First-principles data

With DFT (r2SCAN), we obtain for red ZnP2 a minimum P–P interatomic distance of 2.17 Å and a NN Zn–P separation of 2.35 Å.
Calculations on Ba2Bi3 (#71) with PBEsol with spin–orbit coupling yield a resistivity ρ at 300 K of 82.0 μΩ cm.
With DFT (r2SCAN), we obtain for CaP6N12H4 (#64) a dω_max/dP of -5.0 cm-1/GPa, a mode Grüneisen parameter γ of the highest optical phonon of -0.15 and a B of 102 GPa.
Calculations on GaSb with DFT (r2SCAN) yield a m_h* (Fröhlich model) of 0.26 m_e and an electron Fröhlich mass of 0.028 m_e.
Calculations on Cu2ZnSiSe2S2 (#42) with DFT (r2SCAN) (remark: signs depend on the cell's orientation) yield a piezo coefficient d15 of -0.4 pC/N, a piezo coefficient d24 of 1.8 pC/N, a piezo coefficient d31 of -0.6 pC/N, a piezo coefficient d32 of 0.4 pC/N and a piezo coefficient d33 of 1.6 pC/N.
With DFT (r2SCAN), we obtain for hexagonal MnPtGa (P63/mmc) a root-mean-square displacement of Mn along one axis at 298 K of 0.087 Å, a root-mean-square displacement of Pt along one axis at 298 K of 0.084 Å and a root-mean-square displacement of Ga along one axis at 298 K of 0.094 Å.
Calculations on SnNb2O6 (#146) with hybrid DFT (HSE06) yield an ε_inf of 5.04, a refractive index of 2.25, a n_max − n_min of 0.026, a reflectance in the transparent region below the gap of 0.147 and a high-frequency polarizability α_∞ of 17.2 Å³ per formula unit.
With r2SCAN+U, we obtain for BaCo2(PO4)2 (#14) a mean atomic volume of 14.4 Å³/atom. When it is measured, the volume is 14.32 Å³/atom (293 K, diffraction).